GGA-PBEsol predicts that Ta4W3 [P6/mmm] has a c33 of 384.0 GPa, a c44 of 57.28 GPa, a νH of 0.347, an isotropic aggregate VP of 4.518 km s⁻¹, an aggregate shear-wave velocity VS of 2.187 km s⁻¹ and a Debye temperature derived from elastic moduli of 282.5 K.
r²SCAN predicts that Ta8Co3C [P422] has a ΔHf of -0.1 eV atom⁻¹.
MACE-MPA-0 (machine-learned potential) gives CuNb3N [Pm-3m] (remark: without LO-TO splitting) a highest-frequency Γ mode without LO–TO splitting of 606 cm⁻¹.
PBEsol+D3 gives CdMg3O4 [Cmmm] a me* of 0.27 mₑ.
HISS predicts that Ca2SiSe5 [Cm] has a calculated minimum direct energy gap of 1.948 eV and a hole effective mass (harmonic mean over directions) of 0.647 mₑ.
r²SCAN gives PtRh2Ru3 [P3m1] a ρλ along the c-axis of 9.296 10⁻¹⁶ Ω m².
MACE-MPA-0 (machine-learned potential) predicts that ZnMg3O2S2 [C2] has a Hill shear modulus of 25.64 GPa, a Young's modulus E in the Hill approximation of 68.90 GPa, a largest normal-mode wavenumber at the simulation cell's Brillouin-zone center of 433.4 cm⁻¹, an energy of mixing ΔE_mix (reference states: Zn2OS and Mg2OS, both in space group I-42d) of -3.336 meV per atom, a νH of 0.344 and an isotropic aggregate VP of 6.079 km s⁻¹.
WC gives NbSrSbO6 [P312] a ΔHf of -2.4 eV atom⁻¹.
GGA-PBEsol gives MoVNb [P3m1] a product of resistivity and electron mean free path, averaged over directions of 5.700 10⁻¹⁶ Ω m², a bulk resistivity × MFP, basal plane of 5.599 10⁻¹⁶ Ω m², a ρλ along the c-axis of 5.913 10⁻¹⁶ Ω m², a νH of 0.367, an isotropic aggregate VP of 5.840 km s⁻¹ and an aggregate shear-wave velocity VS of 2.675 km s⁻¹. In the lab, MoVNb (alloy, Im-3m) shows a Poisson's ratio of 0.375 (Hill average of constants from in-situ neutron diffraction).
GGA-PBEsol predicts that K2SiF2Cl4 [C2/m] has a ΔHf of -2.1 eV atom⁻¹.
HSEsol gives CoPt8 [I4/mmm] (at 10 GPa) a net magnetization of 0.5 μ_B/atom.
GGA-PBEsol predicts that Pt5Tl [Cmmm] has a K0 of 236 GPa.
r²SCAN predicts that AgAu5 [P-6m2] has a cell length a of 2.888 Å, a lattice constant c of 14.52 Å, a volumetric mass density of 17.29 g/cc and an average nearest-neighbor distance ⟨dNN⟩ of 2.888 Å.
r²SCAN predicts that ZnBeTe2 [R3m] (biaxial ε∥ = +1.2%, (0001) plane) has an energy difference ΔE with respect to the unstrained lattice of 2.585 meV per atom and a mean in-plane stress (negative in compression) of 1.544 GPa.
GGA-PBEsol gives Hf4AlB2Te [P-6m2] a K0 of 120 GPa.
HSE gives Ga6Sb3Se2S [C2/m] a calculated bandgap of 0.0 eV.
MACE-MPA-0 (machine-learned potential) gives Ta2Pb3O8 [R-3m] (remark: without LO-TO splitting) a highest-frequency Γ mode without LO–TO splitting of 839 cm⁻¹.
GGA-PBEsol gives Mo2V3 [Fmmm] an electronic density of states near the Fermi level (within about 0.4 eV) of 1.031 states/eV per atom and a largest normal-mode wavenumber at the simulation cell's Brillouin-zone center of 295.4 cm⁻¹.
LDA predicts that Li3TaO4 [C2/m] has a calculated bandgap of 2.5 eV. Measurements on Li3TaO4 (alloy, Fm-3m) find a band gap of 4.65 eV.
HSE predicts that BeMgGe2As4 [I-4] (fixed MgBeSi2As4 cell) has a calculated minimum direct energy gap of 1.652 eV.
optB88-vdW gives AuSrSi2P3 [P21/m] a me* of 0.59 mₑ.
CAM-B3LYP predicts that InLiO2 [R-3m] has a calculated bandgap of 7.2 eV. Experiment gives InLiO2 (tetragonal, I41/amd) a band gap of 4.0 eV (powder, UV-vis diffuse reflectance).
PET-OMat-S (machine-learned potential) predicts that CdCaSrAsSb [Cmc21] has an average volume per atom of 30 Å^3/atom.
GGA-PBEsol predicts that Si5C2Ge3 [Cm] has a ΔHf of 0.2 eV atom⁻¹.